First-principles data

At the PBEsol level, ordered Sn0.25Si0.25Ge0.5 (space group Pmm2) shows a formation energy of 0.1 eV per atom.
At the HSE06 level, silver hexafluorotantalate (space group P42/mcm) shows a formation energy of -2.9 eV per atom.
At the vdW-DF-C09 level, Fe4Sr2GeP3 (space group Amm2) (remark: doubtful: it includes the strain energy of another functional's geometry) shows a formation energy of -0.7 eV per atom.
At the LDA level, Sn8S3Se4Te (space group P4/mmm) (remark: doubtful: it includes the strain energy of another functional's geometry) shows a formation energy of -0.4 eV per atom.
At the r2SCAN level, Ti2InYO7 (space group Imma) shows a formation energy of -3.1 eV per atom.
According to SOGGA, GaVO4 (space group P1) (remark: doubtful: it includes the strain energy of another functional's geometry) has a formation energy of -2.1 eV per atom.
At the PET-OMat-S (machine-learned potential) level, Pt6HfGe6 (space group P6/mmm) shows a formation energy of -0.3 eV per atom.
At the HSE06 level, LiLa2NbO6 (space group R3) shows a formation energy of -3.2 eV per atom.
According to WC, CdAgCuSiSe2Te2 (space group Aem2) (remark: doubtful: it includes the strain energy of another functional's geometry) has a formation energy of -0.2 eV per atom.
At the WC level, ordered Ba0.25Sr0.75AuPb (space group C2/m) (remark: doubtful: it includes the strain energy of another functional's geometry) shows a formation energy of -0.6 eV per atom.
According to r2SCAN, B3NP2 (space group P3m1) has a formation energy of -0.3 eV per atom.
At the MS-B86bl level, FeCaC (space group P4/nmm) (remark: doubtful: it includes the strain energy of another functional's geometry) shows a formation energy of 0.0 eV per atom.
According to AM05, Pt8Ir (space group I4/mmm) (remark: doubtful: it includes the strain energy of another functional's geometry) has a formation energy of 0.0 eV per atom.
At the RPA@r2SCAN level, scandium monophosphide (space group P-6m2) shows a formation energy of -1.3 eV per atom. In the lab, ScP (Fm-3m) shows a formation enthalpy of -343 kJ/mol (298 K, Knudsen effusion at 1767-2209 K).
According to r2SCAN, FeAlGe (space group I4mm) has a formation energy of -0.1 eV per atom.
According to r2SCAN+D3(BJ), C12H10Cl2CdN2O4 (space group P-1) has a formation energy of -0.5 eV per atom.
At the SevenNet-0 (machine-learned potential) level, GaZn2AgTe4 (space group I-42m) shows a formation energy of -0.4 eV per atom.
According to MACE-MPA-0 (machine-learned potential), Sn2CoZr4Hf2 (space group Amm2) has a formation energy of -0.4 eV per atom.
At the optB88-vdW level, Mg4Sn2STe5 (space group P3m1) (remark: doubtful: it includes the strain energy of another functional's geometry) shows a formation energy of -0.7 eV per atom.
At the r2SCAN level, Mo3WSe12 (space group Cm) (remark: doubtful: it includes the strain energy of another functional's geometry) shows a formation energy of -0.2 eV per atom.
According to r2SCAN, TaHf2S5Te (space group P3m1) (remark: doubtful: it includes the strain energy of another functional's geometry) has a formation energy of -1.4 eV per atom.
According to PBEsol, Au4Pd3Ti2 (space group C2/m) has a formation energy of -0.5 eV per atom.
At the MACE-MPA-0 (machine-learned potential) level, Co2Ag3Ru3 (space group Amm2) (remark: doubtful: it relaxed to a cell whose proportions differ from the given one's by over 8%) shows a formation energy of 0.5 eV per atom.
According to PBEsol, Ni5CoPd3Pt (space group Pmm2) has a formation energy of 0.0 eV per atom.